First-principles data

TbAs (Fm-3m) (+1% uniaxial strain along [110], other dimensions held) was studied in PBEsol, where its total magnetic moment per atom equals 2.99 μ_B/atom. Experiment gives CrTe (P63/mmc) a saturation moment per atom of 1.065 μB (10 K, magnetisation against field). Within LDA, NiAs-type chromium monotelluride is found to have a total magnetic moment per atom of 1.87 μ_B/atom. Within PBEsol, VAsBr (Cmmm, no. 65) (under an applied pressure of 1 GPa) is found to have a total magnetic moment per atom of 0.00 μ_B/atom. Within PBE, Sr2RuSnO6 (I4/m, no. 87) is found to have a total magnetic moment per atom of 0.20 μ_B/atom. MnFePt6 (I4/mmm, no. 139) was studied in r2SCAN, where its total magnetic moment per atom equals 0.00 μ_B/atom. Li6EuAl6 (C2/m) was studied in PBE+U, where its total magnetic moment per atom equals 0.00 μ_B/atom. CuCrS2 (copper chromium disulfide) (R3m, no. 160) (under biaxial strain of +3% in the (0001) plane) was studied in LAK, where its total magnetic moment per atom equals 0.75 μ_B/atom. Within PBEsol, K2NiO2 (I4/mmm, no. 139) (under biaxial strain of -2.4% in the (001) plane) is found to have a total magnetic moment per atom of 0.40 μ_B/atom. NiAgCuIn (Pmmm, no. 47) (lattice parameters set to PtAgCuIn values) was studied in LAK, where its total magnetic moment per atom equals 0.04 μ_B/atom. Within LDA, VGe3 (Pm-3n, no. 223) is found to have a total magnetic moment per atom of 0.38 μ_B/atom. LiScCr2O4 (Pmmm, no. 47) was studied in PBEsol, where its total magnetic moment per atom equals 0.00 μ_B/atom. Ti3Ru2Al3 (Pmm2, no. 25) was studied in PBEsol (remark: doubtful: the run may have ended in a false, metastable or unconverged electronic or spin state), where its total magnetic moment per atom equals 0.00 μ_B/atom. Within PBE, Na2NiVO4 (C2/m, no. 12) is found to have a total magnetic moment per atom of 0.37 μ_B/atom. Within LDA, B2 TiCo (Pm-3m, no. 221) (under uniaxial strain of -2.25% in the [111] direction, other dimensions fixed) is found to have a total magnetic moment per atom of 0.00 μ_B/atom. Re3Fe3Pt2 (Amm2, no. 38) (-1.5% uniaxial deformation along [001]) was studied in PBEsol, where its total magnetic moment per atom equals 0.41 μ_B/atom. VReS2Te2 (P-6m2, no. 187) (lattice parameters set to MoReS2Te2 values) was studied in rev-vdW-DF2, where its total magnetic moment per atom equals 0.15 μ_B/atom. Within PBEsol, Li2Cr3TeO8 (R-3m) is found to have a total magnetic moment per atom of 0.57 μ_B/atom. Within HSEsol, SrFe2P4O14 (P-1) (spins ferromagnetic) is found to have a total magnetic moment per atom of 0.48 μ_B/atom. double perovskite strontium copper tellurate (under biaxial strain of +2.4% in the (001) plane) was studied in r2SCAN, where its total magnetic moment per atom equals 0.10 μ_B/atom. Ca2MnCuO6 (P4/mmm) was studied in PBE, where its total magnetic moment per atom equals 0.23 μ_B/atom. Gd2O3 (P-3m1) (on the lattice of La2O3) was studied in LDA (VWN), where its total magnetic moment per atom equals 2.80 μ_B/atom. Within PBE, RuFeAl2 (P4/mmm, no. 123) (under an applied pressure of 4 GPa) (remark: doubtful) is found to have a total magnetic moment per atom of 0.21 μ_B/atom. Within r2SCAN, ThFe2 (Fd-3m, no. 227) (ferromagnetic) is found to have a total magnetic moment per atom of 1.16 μ_B/atom. VHf2S3Se3 (P3m1, no. 156) was studied in HSE06, where its total magnetic moment per atom equals 0.11 μ_B/atom.